HSE06+D3(BJ) predicts that the point defect Ag_Cu in Cu2PtC6N8H6 (#164) (1 in every 6 substituted) has a computed widest gap in the density of states around EF of 3.865 eV and a computed E_gap (HOMO-LUMO) of 3.865 eV. DD-r²SCANH+SOC gives HgSeTe7Zn7 (#6) a computed widest gap in the density of states around EF of 1.438 eV and a computed E_gap (HOMO-LUMO) of 1.438 eV. HSE06 predicts that the point defect Co_Cd in CdCu2S4Si (#31) (1 in every 4 substituted) has a computed widest gap in the density of states around EF of 2.268 eV, a computed E_gap (HOMO-LUMO) of 2.268 eV, a cell spin magnetic moment of 3 μB and a highest spin magnetic moment among all atomic sites of 2.592 μB. As measured, undoped CdCu2S4Si (orthorhombic, Pmn21) has a band gap of 2.45 eV. HSE06 gives a neutral O interstitial in NiCO3 (R-3c) (40-atom cell) (remark: not the ground state) a computed widest gap in the density of states around EF of 4.332 eV, a computed E_gap (HOMO-LUMO) of 4.332 eV, a cell spin magnetic moment of 16 μB and a highest spin magnetic moment among all atomic sites of 1.758 μB. HSE06 gives V substituting for Sr in tetragonal SrHfO3 (I4/mcm) (1 in 8) (remark: doubtful) a computed widest gap in the density of states around EF of 3.507 eV. In the lab, undoped SrHfO3 (cubic perovskite, Pm-3m) shows a band gap of 6.1 eV. r2SCAN predicts that wolframite-type gallium tantalate has a computed widest gap in the density of states around EF of 4.087 eV and a computed E_gap (HOMO-LUMO) of 4.087 eV. When it is measured, the band gap is 4.61 eV (powder, diffuse reflectance). LC-ωPBE gives CdSTe2Zn2 (#21) a computed widest gap in the density of states around EF of 5.083 eV and a computed E_gap (HOMO-LUMO) of 5.083 eV. r2SCAN predicts that the point defect Hg_Au in potassium gold carbide KAuC2 (#123) (1 in every 8 substituted) has a computed widest gap in the density of states around EF of 1.762 eV and a computed E_gap (HOMO-LUMO) of 0.000 eV. HSE06 gives CoSb2-type iridium pernitride a computed widest gap in the density of states around EF of 1.113 eV and a computed E_gap (HOMO-LUMO) of 1.113 eV. PBEsol predicts that O8SiSn6 (#216) has a computed widest gap in the density of states around EF of 1.310 eV and a computed E_gap (HOMO-LUMO) of 1.310 eV. r²SCAN0 predicts that AsIn7P4Sb2 (#8) has a computed widest gap in the density of states around EF of 1.296 eV and a computed E_gap (HOMO-LUMO) of 1.296 eV. HSE06 predicts that the strontium gallium phosphide Sr3Ga2P4 (#15) has a computed widest gap in the density of states around EF of 1.773 eV and a computed E_gap (HOMO-LUMO) of 1.773 eV. PBEsol+D3(BJ) gives Cd substituting for Al (4-fold site) in MgInAlO4 (Cm) (1 in 4) a computed widest gap in the density of states around EF of 2.230 eV and a computed E_gap (HOMO-LUMO) of 0.000 eV. HSE06 predicts that the point defect Pb_Tl in thallium rhenium chloride Tl2ReCl6 (#225) (1 in every 8 substituted) (remark: not the ground state; doubtful: the cell's symmetry or starting geometry may have kept it from a lower structure) has a computed widest gap in the density of states around EF of 2.278 eV and a computed E_gap (HOMO-LUMO) of 0.000 eV. r²SCAN+rVV10 predicts that the point defect Pb_Bi in silver bismuth fluoride AgBiF4 (#109) (1 in every 4 substituted) has a computed widest gap in the density of states around EF of 3.204 eV and a computed E_gap (HOMO-LUMO) of 0.000 eV. HSE06 gives the point defect In_Sn (next to 3 S and 3 Te) in Pb3S2Sn2Te3 (#8) (1 in every 6 substituted) a computed widest gap in the density of states around EF of 0.208 eV and a computed E_gap (HOMO-LUMO) of 0.000 eV. HSE06 predicts that the point defect Au_Ge in tetragonal germanium dioxide (1 in every 8 substituted) (remark: doubtful) has a computed widest gap in the density of states around EF of 1.449 eV, a cell spin magnetic moment of 0.000 μB and a highest spin magnetic moment among all atomic sites of 0.000 μB. Measurements on undoped GeO2 (rutile, P42/mnm) find a band gap of 4.68 eV. OFR2 predicts that the point defect I_S (site 1 of 2) in S2TeZn3 (#156) (doped with 5.56% iodine) has a computed widest gap in the density of states around EF of 0.474 eV and a computed E_gap (HOMO-LUMO) of 0.000 eV. LAK gives cadmium germanium nitride (#122) a computed widest gap in the density of states around EF of 1.552 eV and a computed E_gap (HOMO-LUMO) of 1.552 eV. SOGGA predicts that palladium tetrafluoride (#109) has a computed widest gap in the density of states around EF of 0.876 eV and a computed E_gap (HOMO-LUMO) of 0.876 eV. HISS predicts that MoS5TeW2 (#156) has a computed widest gap in the density of states around EF of 0.721 eV and a computed E_gap (HOMO-LUMO) of 0.721 eV. r2SCAN gives GeSe3Tl2 (#2) a computed widest gap in the density of states around EF of 1.400 eV and a computed E_gap (HOMO-LUMO) of 1.400 eV. In the lab, it shows a band gap of 1.7 eV (triclinic). HSE06 gives the point defect Hf_Nb in niobium vanadium oxide NbVO5 (#31) (doped with 12.5% hafnium) a computed widest gap in the density of states around EF of 3.088 eV and a computed E_gap (HOMO-LUMO) of 0.000 eV. GW (G₀W₀@r²SCAN) predicts that the point defect C_Zn in zinc telluride (#181) (1 in every 12 substituted) has a computed widest gap in the density of states around EF of 1.082 eV and a computed E_gap (HOMO-LUMO) of 1.082 eV. As measured, undoped ZnTe (zincblende, F-43m) has a band gap of 2.3 eV.